DFT results

Formula & Symmetry & Case & Theory & Remark & Result & experimental value \\
\hline
Y2HfN & Immm & - & DFT (r2SCAN) & - & density 6.95 g/cm³; energy above competing phases 87 meV/atom; cohesive energy 5.77 eV/atom; states at Fermi level 0.61 per eV per atom & - \\
half-Heusler YPdBi & F-43m & (310) surface & DFT (r2SCAN) & - & surface energy 1.14 J/m² & - \\
B1 yttrium(III) nitride & - & - & hybrid DFT (HSE06) & - & calculated least direct gap 1.56 eV & smallest direct gap = 1.45 eV (powder, optical absorption edge) \\
Lu$_2$WO$_6$ (lutetium tungsten oxide) & P2/c & - & DFT (r2SCAN) & - & energy of the cheapest swap of two unlike atoms 2.58 eV & - \\
HfSnO$_4$ (hafnium tin oxide) & Cmmm & - & hybrid DFT (HSE06) & - & calculated band gap 4.15 eV & - \\
Ag$_{16}$Hg$_8$MoSi$_7$O$_{32}$ & P2 & - & DFT (r2SCAN) & - & magnetic moment 0.00 μB per atom & - \\
Li$_2$Pd$_5$Te (lithium palladium telluride) & I4/mmm & - & DFT (r2SCAN) & - & volume 15.1 Å³ per atom & - \\
W5SiB18 & P3m1 & - & DFT (r2SCAN) & - & formation energy -0.14 eV per atom & - \\
Sc4SiN3 & P63/mmc & - & DFT (r2SCAN) & - & bulk modulus 165 GPa & - \\
Sr$_4$CaCl$_{10}$ (strontium calcium chloride) & R-3m & - & hybrid DFT (HSE06) & - & magnetic moment 0.00 μB per atom & - \\
Ba2W2N5 & C2/m & - & HSE06+D3 & - & formation energy -0.79 eV per atom & - \\
Ga2BiAs & I-42d & - & HSE06+D3 & without spin-orbit coupling & calculated band gap 0.15 eV & - \\
GaAlAsP & R3m & - & the study of doping limits (r2SCAN, against HSE06's band edges) & - & n-type doping limit below the conduction-band bottom -0.22 eV; p-type doping limit above the valence-band top -0.40 eV; lower doping limit -0.40 eV & - \\
hcp zinc metal & P6$_3$/mmc & - & DFT (r2SCAN) & - & density 7.57 g/cm³; energy above competing phases 0 meV/atom; cohesive energy 1.47 eV/atom; states at Fermi level 0.18 per eV per atom & density = 7.14 g/cm³ (distorted hcp, 298 K), cohesive energy = 131 kJ/mol (heat of atomization) \\
NiRhAs (nickel rhodium arsenide) & Pnma & - & DFT (r2SCAN) & - & volume 13.1 Å³ per atom & NiRhAs (P4/nmm): volume = 13.05 Å³/atom (diffraction) \\
Lu2Pt & Pnma & - & DFT (r2SCAN) & - & formation energy -1.05 eV per atom & - \\
Sn$_2$Nb$_2$O$_7$ (tin niobium oxide) & C2/m & - & hybrid DFT (HSE06) & - & calculated band gap 2.85 eV & Sn2Nb2O7 (pyrochlore, Fd-3m): band gap = 2.4 eV \\
lithium gadolinium tetraphosphate & C2/c & - & DFT (r2SCAN) & - & bulk modulus 60 GPa & - \\
Chevrel-phase AgMo$_6$Se$_8$ & - & - & DFT (r2SCAN) & the magnetic order is undecided & magnetic moment 0.00 μB per atom & - \\
Mn4FeSn3 & P-31m & - & DFT (r2SCAN) & - & bulk modulus 57 GPa & - \\
anti-Ruddlesden–Popper Ca$_4$Bi$_2$O & - & Sn substituting for Bi & r2SCAN+rVV10, against HSE06's band edges & - & defect's acceptor level, above the valence-band top 0.04 eV; defect's deepest level, from the nearer band edge 0.04 eV & - \\
Fe$_9$CoAl$_4$ intermetallic & R-3m & - & DFT (r2SCAN) & - & largest atomic moment 2.69 μB; magnetisation 1.58 T; size of the spin polarisation at Fermi level 49 %; lead of parallel spins over the best other order 38 meV per magnetic atom & - \\
Bi15Sc16TaS48 & R3 & (01-12) surface & DFT (r2SCAN) & may be polar & surface energy 0.38 J/m² & - \\
Ni$_2$Pd$_{13}$ intermetallic & P-1 & (11-2)-oriented surface & DFT (r2SCAN) & - & adsorption energy of C by r2SCAN 1.834 eV; adsorption energy of CH3 by r2SCAN 0.70 eV; adsorption energy of C less that of CH3 by r2SCAN 1.14 eV & - \\